DFT results

wurtzite-stannite CZGeS (No. 31), point defect W_Ge, 1 in 4 by GW (G₀W₀@HSE06) => calculated maximum gap around the Fermi energy 1.491 eV, calculated occupied-unoccupied gap 1.491 eV [observed: undoped Cu2ZnGeS4 (Pmn21): band gap = 2.02 eV (300 K, polarized absorption)]
post-perovskite calcium metastannate(110) surface, 6.0 Å film by optB86b-vdW => calculated Eg^dir 1.879 eV